cubic ordered Mg<sub>0.75</sub>Cd<sub>0.25</sub>Te in P-43m, V<sub>Cd</sub><sup>×</sup>, cadmium-rich environment / r²SCAN+rVV10 / energy of formation: 3.47 eV
(001) tetragonal LaIr<sub>2</sub>Ge<sub>2</sub> surface in P4/nmm, top layer La, then Ir and, on the other side, top layer Ge, then 2 Ir / DFT-r2SCAN / average surface energy: 1.44 J m-2 / mean tensile surface stress τ (in-plane average): 1.2 N/m
(11-20) hexagonal BaFe<sub>2</sub>Al<sub>9</sub> surface in P6/mmm, top layer half a layer of Al, then 2 Al and BaFe<sub>2</sub>Al<sub>3</sub> / DFT-r2SCAN / surface energy per unit area: 1.33 J m-2
h-boron nitride, As<sub>i</sub> / DD-RSH-CAM (remark: further charges may be stable) / (0/−1) thermodynamic transition level above the valence band edge: 3.85 eV / (0/−1) thermodynamic transition level below the conduction band edge: 2.88 eV / (−1/−3) thermodynamic transition level above the valence band edge: 5.36 eV / (−1/−3) thermodynamic transition level below the conduction band edge: 1.38 eV
(001) monoclinic MgSn<sub>2</sub>F<sub>6</sub> surface in P2<sub>1</sub>/c, top layer Sn, then F / DFT-r2SCAN / outward shift δz of outer Sn atoms with respect to mid-slab: -0.48 Å
Ba2TiSnO6 in Fm-3m, K on Ba's site / r²SCAN with HSE06 band edges (remark: further charges may be stable) / zero-phonon line (ZPL) for electron capture at q = 0: 4.02 eV / relaxation energy E<sub>rel</sub> (electron capture, initial charge 0): 0.78 eV / average phonon energy for electron capture in charge state 0: 56 meV / lower bound on the HR factor for electron capture at charge 0: 13.9 / classical barrier for nonradiative electron capture in the 0 charge state: 3.35 eV / luminescence band maximum for radiative capture of an electron by the defect with charge 0: 3.24 eV
Cu2GaAlTe4 in I-4, Ga vacancy, in the growth that favours it most / r²SCAN+rVV10 with HSE06 band edges (remark: further charges may be stable) / defect formation enthalpy with the Fermi energy at midgap: 0.99 eV
triclinic Gd<sub>2</sub>Mo<sub>4</sub>O<sub>15</sub> in P-1, V<sub>Mo</sub><sup>×</sup>, Wyckoff position 2i (0.48, 0.07, 0.13), Mo-rich limit / DFT-r2SCAN / energy of formation: 11.71 eV
orthorhombic ordered Ga<sub>0.5</sub>Al<sub>0.5</sub>N in Pmc2<sub>1</sub>, H<sub>i</sub> / DFT-HSE06 / (+1/−1) thermodynamic transition level above the valence band edge: 3.08 eV / (+1/−1) thermodynamic transition level below the conduction band edge: 1.29 eV
monoclinic BiIn<sub>3</sub>Te<sub>6</sub> in P2<sub>1</sub>/m, Te<sub>Bi</sub>, at the chemical potential limit most favorable to the defect / r²SCAN+rVV10 with HSE06 band edges (remark: further charges may be stable) / formation energy at the VBM for charge state +1: 0.00 eV
Ba3SrZn2W2O12 in R3m, Zn vacancy, site 3a at 0 0 0.63 / r²SCAN with HSE06 band edges / number of unpaired electrons in the +4 charge state: 0.00 / number of unpaired electrons in the +3 charge state: 1 / number of unpaired electrons in the -2 charge state: 0.00
tetragonal Ta<sub>4</sub>Co<sub>5</sub>As<sub>5</sub> in I-4, N<sub>As</sub>, on the 8g position, fractional coordinates 0.09, 0.21, 0.75 / r²SCAN with HSE06 band edges / number of unpaired electrons in the +3 charge state: 3 / number of unpaired electrons in the +2 charge state: 2 / number of unpaired electrons in the +1 charge state: 1 / number of unpaired electrons in the 0 charge state: 0.00 / number of unpaired electrons in the -2 charge state: 0.00
(10-11) rhombohedral InGaO<sub>3</sub> surface in R-3, top layer O, then Ga, from the bulk band edges / DFT-r2SCAN / electron affinity: 5.76 eV
α-SnO in P4/nmm, Y on Sn's site next to Y on Sn's site / DFT-r2SCAN / (+2/0) thermodynamic transition level above the valence band edge: 0.16 eV
(10-1) monoclinic Mg<sub>5</sub>ZnO<sub>6</sub> surface in C2/m, top layer Mg<sub>5</sub>ZnO<sub>6</sub>, then Mg<sub>5</sub>ZnO<sub>6</sub>, from the bulk band edges / DFT-r2SCAN / electron affinity: 0.70 eV
C4H3KN2O4 in C2/c, (001) surface, ending in O over K, from the bulk band edges / r²SCAN+rVV10 / VBM depth below vacuum: 5.82 eV
wurtzite beryllium oxide, interstitial Ag (Ag<sub>i</sub>) diffusion, charge state +1 / DFT-r2SCAN (remark: In r2SCAN a form with the displaced host atom further from the guest, or the host further rearranged, lies up to 0.2 eV below the lowest compact form) / migration barrier in the (0 0 1) plane: 0.84 eV / three-dimensional diffusion barrier (upper limit): 1.18 eV
2H-WSe2 in P63/mmc, P on Se's site next to a vacancy of Se / DFT-r2SCAN / (0/−1) thermodynamic transition level above the valence band edge: 0.10 eV
Co<sub>2</sub>MnGe<sub>0.75</sub>Sn<sub>0.25</sub> in Fm-3m, random solid solution / DFT-r2SCAN / energy of mixing: 11.9 meV per atom / interaction parameter of mixing Ω<sub>mix</sub>: 0.254 eV per shared site / net magnetic spin moment μ<sub>spin</sub>: 1.26 μB per atom / D<sub>calc</sub>: 8.96 g/cm3 / volume expansion relative to Vegard's rule: 0.1 %
Ag2CdSiSeS3 in Cm, (110) surface, ending in half a plane of Se over Ag, from the bulk band edges / DFT-HSE06 / VBM depth below vacuum: 6.65 eV
tetragonal LiBeP in P4/nmm, P<sub>i</sub> / r²SCAN with HSE06 band edges / (+1/−1) thermodynamic transition level above the valence band edge: 0.78 eV / (+1/−1) thermodynamic transition level below the conduction band edge: 0.99 eV
tetragonal Mn<sub>3</sub>Pt in P-4m2 / DFT-r2SCAN / cell volume per atom: 14.6 Å³/atom [measured: Mn3Pt (Pm-3m): volume 14.08 Å³/atom (diffraction)]
rhombohedral AcHBrCl in R3m / r²SCAN+rVV10 / theoretical lowest direct bandgap including spin-orbit interaction: 4.95 eV
(001) triclinic Na<sub>2</sub>ZrGe<sub>2</sub>O<sub>7</sub> surface in P-1, top layer NaO, then GeO<sub>2</sub> / DFT-r2SCAN / surface energy per unit area: 0.99 J m-2